gamma-TaON: theory against experiment

Volume. Calculations give 13.68 Å³/atom with MACE-MPA-0+D3(BJ) (machine-learned potential), 13.43 Å³/atom with GGA-PBEsol, 13.77 Å³/atom with SevenNet-0 (machine-learned potential), 13.38 Å³/atom with HSE, 13.74 Å³/atom with CHGNet 0.3.0 (machine-learned potential), 13.46 Å³/atom with r²SCAN, 13.43 Å³/atom with WC, 13.73 Å³/atom with GGA-PBE, 13.37 Å³/atom with r2SCAN+D3(BJ), 13.47 Å³/atom with vdW-DF-cx, 13.43 Å³/atom with r2SCAN+SOC, 13.59 Å³/atom with SevenNet-0+D3(BJ) (machine-learned potential), 13.23 Å³/atom with PET-OMAD-S+D3(BJ) (machine-learned potential) and 13.11 Å³/atom with DFT-LDA. Measurements give 13.51 Å³/atom (diffraction).

Direct gap. Calculations give 2.86 eV with r²SCAN, 3.75 eV with GW (G0W0 from r2SCAN), 3.88 eV with evGW0 from r2SCAN, 2.41 eV with HLE17, 2.89 eV with r2SCAN+D3(BJ)-ATM, 3.43 eV with mBJ, 3.75 eV with HSE06@PBE, 4.26 eV with HISS+SOC, 4.06 eV with DD-RSH-CAM, 3.66 eV with HSE, 2.47 eV with optB86b-vdW, 2.34 eV with DFT-LDA, 2.48 eV with GGA-PBE and 2.41 eV with GGA-PBEsol. Experiment gives 2.59 eV (smallest direct gap, powder, optical).

Band gap. Calculations give 2.25 eV with PW91, 2.33 eV with rev-vdW-DF2, 3.34 eV with mBJ, 2.13 eV with DFT-LDA, 2.19 eV with GGA-PBEsol, 3.49 eV with G0W0 with spin-orbit coupling, 4.05 eV with GLLB-SC, 2.27 eV with revTPSS, 2.18 eV with WC, 3.50 eV with GW (G0W0 from r2SCAN), 2.64 eV with r2SCAN+rVV10, 2.24 eV with optB86b-vdW, 3.34 eV with r2SCANh and 2.63 eV with r²SCAN. In the lab it is 2.15 eV (optical gap, roughly, at an unstated temperature) and 2.03 eV (powder, optical).